Computed values

Formula  Space group  System  Functional  Remark  Result  experiment
Nb2WVO8  Cmm2  -  PBEsol  not the ground state  mean density of states in a window of roughly ±0.4 eV centred on EF 0.385 states/eV per atom; spin polarization around the Fermi energy 12.26 %; max. atomic spin moment ms 1.227 μ_B  -
TiSiO4  Cmmm, No. 65  -  SevenNet-0 (machine-learned potential)  -  formation energy -2.8 eV per atom  -
ordered PbS0.75Se0.25  R-3m, No. 166  (11-20) surface plane, 6.4 Å film  SevenNet-l3i5 (machine-learned potential)  -  γ_surf 0.5 J/m^2  -
tausonite (SrTiO3)  -  barium atom occupying a strontium lattice site, 1 in 8  PBEsol  -  unit-cell edge length a 3.898 angstrom; avg. dopant–NN distance (12 neighbors) 2.791 angstrom; ΔV_atom/V_atom 0.841 %  -
ordered CdTe0.25Se0.75  P6_3mc, No. 186  -  PBE  -  theoretical band-gap energy 0.6 eV  -
SrPbZrHfO6  I-4, No. 82  -  PBE  doubtful  average electron effective mass 0.47 m0  -
HfSiO4  I41/amd  -  SevenNet-0 (machine-learned potential)  -  mean atomic volume 11 Å³ per atom  volume 10.73 Å³/atom (diffraction)
ordered Zr0.25Ti0.75O2  Cmmm, No. 65  (100) surface plane, 9.7 Å film  LDA  -  ionization potential (IP) 7.6 eV  -
Hg3Zn3Se3Te2S  P31m, No. 157  neutral native mercury interstitial, 36-atom cell  r2SCAN  -  maximum atomic displacement in the host lattice 0.713 angstrom  -
PdNiZn2  Pmmm, No. 47  (110) surface plane, 8.6 Å film  PBE  -  average nearest-neighbor distance ⟨dNN⟩ 2.529 angstrom; film thickness (nucleus to nucleus) 6.804 angstrom; shortest interatomic contact 2.445 angstrom  -
ordered Sn0.125Si0.375Ge0.5  P-43m, No. 215  gallium atom occupying a silicon lattice site, 1 in 12  PBE  -  theoretical energy gap between occupied and unoccupied states 0.000 eV  -
baddeleyite-type HfO2  -  (001) surface plane, 7.9 Å film  HSE06@PBE  -  theoretical band-gap energy 6.1 eV  bulk HfO2 (monoclinic, P21/c): band gap 5.7 eV
Zr2CN  P4/mmm, No. 123  neutral zirconium monovacancy (next to 2 C and 4 N), 32-atom cell  r2SCAN  -  avg. 1NN radial relaxation around the defect (+ outward, − inward) 0.124 angstrom; maximum atomic displacement in the host lattice 0.129 angstrom  -
Ga5AlN6  P31m  (10-10) surface, 14.4 Å film  PBE  -  CBM depth below vacuum 4.0 eV  -
GeSb2SeTe3  R3m, No. 160  isolated sheet, 1 layer  rev-vdW-DF2  doubtful  ionization potential (IP) 5.3 eV  -
InBNSb  R3m, No. 160  -  PBEsol  -  mean density of states in a window of roughly ±0.4 eV centred on EF 0.123 states/eV per atom  -
ScTaPb2Ge2  C2, No. 5  -  r2SCAN  -  mean density of states in a window of roughly ±0.4 eV centred on EF 0.433 states/eV per atom  -
willemite-II Si3N4  -  neutral nitrogen monovacancy, 28-atom cell  LDA  -  avg. 1NN radial relaxation around the defect (+ outward, − inward) -0.061 angstrom; maximum atomic displacement in the host lattice 0.077 angstrom  -
MoGeSi  I4mm, No. 107  -  r2SCAN  -  bulk modulus K 196 GPa  -
Sc2GaN3  Cmc2_1, No. 36  (100) surface plane, 16.1 Å film  HSE06  -  CBM depth below vacuum 1.5 eV  -
MgCd3Zn2O6  P3m1, No. 156  neutral oxygen monovacancy (site 3 of 6), 36-atom cell, from the pure elements  r2SCAN  -  energy of formation 2.5 eV  -
NbWSe4  Cm, No. 8  -  rev-vdW-DF2  -  mean atomic volume 21 Å³ per atom  -
NaLaO2  I41/amd  (110) surface, 5.1 Å film  PBE+D3  doubtful: it includes the strain energy of another functional's geometry  γ_surf 1.6 J/m^2  -
ZrAs2  Pnma, No. 62  (001) surface plane, 18.0 Å film  PBEsol  -  E_vac − EF 4.3 eV  -